Calculated properties

crystal	space group	case	observed	method	remark	result
La₂PtAs₂	P6₃/mmc, no. 194	point defect Bi_As (6-fold site), 1 in 12	-	GGA-PBEsol	-	mean density of states in a window of roughly ±0.4 eV centred on EF 0.238 states/eV per atom
CdZn4Te5	Cm	-	-	SevenNet-l3i5 (machine-learned potential)	-	lowest optical-branch frequency at the BZ center (negative for an imaginary mode) 35.24 cm-1
(11-20)-oriented Rb₂NaMnH₆ surface	P-3m1, no. 164	8.9 Å film	-	TASK	doubtful	work function Φ 1.25 eV
Fe₃Co₂	I4/mmm, no. 139	-	-	BEEF-vdW	-	mean density of states in a window of roughly ±0.2 eV centred on EF 0.682 states/eV per atom; near-EF spin polarization -63.20 %; highest spin moment of any atom 2.712 Bohr magnetons
lithium metaaluminate	I4₁/amd, no. 141	neutral point defect V_Al, 40-atom cell	-	GGA-PBEsol	-	total spin magnetic moment of the cell 3 Bohr magnetons; highest spin moment of any atom 0.358 Bohr magnetons
NbAuAl	I4mm	-	-	GGA-PBEsol	-	elastic constant C13 147.8 GPa; elastic constant C33 199.1 GPa; elastic constant C44 111.8 GPa; ν_VRH 0.334; vL (polycrystal) 4.857 km s⁻¹; polycrystalline shear wave velocity 2.423 km s⁻¹
WMoS₃Se	Pmc2₁, no. 26	isolated sheet, 2 layers	-	DFT-LDA	doubtful	ionization energy 5.91 eV
PdAuNiSn2	P3m1	-	-	HSE06 hybrid DFT	-	mean density of states in a window of roughly ±0.2 eV centred on EF 0.276 states/eV per atom
U₂O₂Te	I4/mmm, no. 139	-	-	r2SCAN meta-GGA	doubtful	mean density of states in a window of roughly ±0.4 eV centred on EF 0.564 states/eV per atom; near-EF spin polarization 99.76 %
corundum-type indium sesquioxide	R-3c, no. 167	point defect P_In, 1 in 16	-	r2SCAN meta-GGA	-	substitution energy 2.29 eV
(001)-oriented TiTa₂Nb₆ surface	C2/m, no. 12	10.0 Å film	-	PET-MAD-S 1.6 (machine-learned potential)	-	surface energy γ 2.74 J m⁻²
Y₄AlGa₃O₁₂	P-1, no. 2	-	-	HSE06 hybrid DFT	-	Al–neighbour distance averaged over the 6 closest atoms 1.927 Å
Cd₂HgSeTe₂	P3m1, no. 156	point defect Cl_Se (site 1 of 2), 1 in 6	-	PET-OMAD-S (machine-learned potential)	-	substitution energy -0.09 eV
NiAs-type aluminum monophosphide	-	point defect Na_Al, 1 in 24	-	r2SCAN meta-GGA	doubtful	mean density of states in a window of roughly ±0.4 eV centred on EF 0.232 states/eV per atom
BaMo₂F₈	Immm, no. 71	-	-	r2SCAN meta-GGA	not the ground state	highest spin moment of any atom 1.925 Bohr magnetons
Hf2Te3	R-3	(10-10) surface, 7.9 Å film	-	HSE06 hybrid DFT	-	work function Φ 4.43 eV
MnFe₂Rh₉	P4/mmm, no. 123	-	-	r2SCAN+rVV10	not the ground state	mean density of states in a window of roughly ±0.4 eV centred on EF 1.112 states/eV per atom; near-EF spin polarization 16.01 %; highest spin moment of any atom 3.819 Bohr magnetons
(11-20)-oriented Na₂Li₂SrP₂ surface	R-3m, no. 166	11.1 Å film	-	SCAN+rVV10	-	ionization energy 3.71 eV
Y₄Rh₃Au	P4/mmm, no. 123	point defect Lu_Y (13-fold site), 1 in 16	-	GGA-PBEsol	-	mean density of states in a window of roughly ±0.4 eV centred on EF 0.550 states/eV per atom
Pt2Co5Al7	P2/m	-	-	TPSS	-	magnetic moment per atom 0.19 μ_B/atom
(100)-oriented CdZnSSe surface	Pmn2₁, no. 31	14.2 Å film	Cd0.5Zn0.5S0.5Se0.5 (wurtzite, P63mc): band gap = 2.43 eV (film, 300 K, optical transmission)	HSE06 hybrid DFT	-	theoretical E_gap 2.61 eV
Fr2LiInCl6	Fm-3m	neutral Li vacancy, 40-atom cell	-	r2SCAN+D4	-	highest spin moment of any atom 0.053 Bohr magnetons
NbMoAlC	P6₃mc, no. 186	point defect Ti_Mo, 1 in 8	-	r2SCAN meta-GGA	-	mean density of states in a window of roughly ±0.4 eV centred on EF 0.409 states/eV per atom
K₂PdS₂	Pbam, no. 55	-	-	PET-OMAD-S (machine-learned potential)	-	Hill-averaged shear modulus GH 16.20 GPa; Hill-averaged Young's modulus 41.98 GPa; ν_VRH 0.296; vL (polycrystal) 4.018 km s⁻¹; polycrystalline shear wave velocity 2.163 km s⁻¹; Debye temperature derived from elastic moduli 249.7 K